zinc-blende GaAs (F-43m): calculated and measured properties

Electron mass: lab: 0.068 m_e (zincblende) | calculated: mBJ+SOC 0.082 m_e; TASK 0.076 m_e; PBE+D3 0.019 m_e; GGA-PBEsol 0.025 m_e; PBE+D3(BJ) 0.025 m_e; r2SCAN+rVV10 0.053 m_e; PBEsol+D3 0.028 m_e; r2SCAN meta-GGA 0.051 m_e; DFT-LDA 0.026 m_e; mBJ 0.071 m_e; RPBE 0.032 m_e; PBEsol+D3(BJ) 0.02 m_e; GGA-PBE 0.026 m_e; PBE+D4 0.022 m_e
C44: lab: 59.5 GPa (cubic); 59.4 GPa (zincblende, single crystal, pure); 59.9 GPa (zincblende, 300 K); 59 GPa (cubic, single crystal, 298 K, adiabatic) | calculated: PBE+D3(BJ) 53.17 GPa; HSE06+D3 64.2 GPa; PBE+D4 55.39 GPa; revPBE 45.68 GPa; AM05 55.47 GPa; GGA-PBEsol 54.82 GPa; PBEsol+D3(BJ) 56.95 GPa; r2SCAN meta-GGA 59.46 GPa; HSE06 hybrid DFT 60.2 GPa; GGA-PBE 50.79 GPa; r2SCAN+D4 59.97 GPa; DFT-LDA 58.33 GPa; PBE0 60.9 GPa; HSEsol 63 GPa
Hole mobility at 300 K: lab: 450 cm²/(V s) (295 K, Hall mobility); 400 cm²/(V s) (bulk); 420 cm²/(V s) (ZnS type); 380 cm²/(V s) (300 K, impurity concentration 1e14 cm-3) | calculated: PBEsol on HSE06 bands + spin-orbit coupling 402.3 cm²/(V s)
LO phonon: lab: 36 meV, or 290 cm⁻¹ (listed as maximum phonon energy) | calculated: r2SCAN+rVV10 290 cm⁻¹; PBE+D3 281 cm⁻¹; r2SCAN+D4 291 cm⁻¹; r2SCANh 292 cm⁻¹; HSEsol 297 cm⁻¹; HSE06 hybrid DFT 291 cm⁻¹; PBE0 293 cm⁻¹; revPBE+D3 288 cm⁻¹; DFT-LDA 286 cm⁻¹; GGA-PBEsol 280 cm⁻¹; r2SCAN0 300 cm⁻¹; HSE06+D3 303 cm⁻¹; r2SCAN meta-GGA 287 cm⁻¹; r2SCAN+D3 291 cm⁻¹
Debye temperature: lab: 344 K (zincblende, 300 K) | calculated: PET-OMAD-S (machine-learned potential) 311.1 K; PBE+D4 332.1 K; PBE+D3(BJ) 327.7 K; SCAN 345 K; r2SCAN+D4 349 K; r2SCAN meta-GGA 348.1 K; HSE06 hybrid DFT 350 K; PBE0 352 K; DFT-LDA 341.6 K; GFN1-xTB (tight binding) 278.8 K; GGA-PBEsol 332.5 K; HSEsol 356 K; GGA-PBE 323.2 K; MACE-MPA-0 (machine-learned potential) 295.5 K
TO phonon: lab: 8.06 THz, or 269 cm⁻¹ (cubic) | calculated: vdW-DF2 226 cm⁻¹; optB88-vdW 252 cm⁻¹; HSEsol 275 cm⁻¹; GGA-PBEsol 263 cm⁻¹; LAK 263 cm⁻¹; PBE0 270 cm⁻¹; r2SCAN meta-GGA 265 cm⁻¹; r2SCAN+rVV10 269 cm⁻¹; PET-OMAD, harmonic, on a structure that the potential relaxed and DFT didn't 255 cm⁻¹; revPBE+D3 269 cm⁻¹; rVV10 247 cm⁻¹; HSE06 hybrid DFT 268 cm⁻¹; DFT-LDA 269 cm⁻¹; SCAN 267 cm⁻¹
Pressure slope of the gap: lab: 117 meV/GPa (direct gap at zone centre); 120 meV/GPa (direct, conduction minimum at Gamma) | calculated: r2SCAN meta-GGA 111 meV/GPa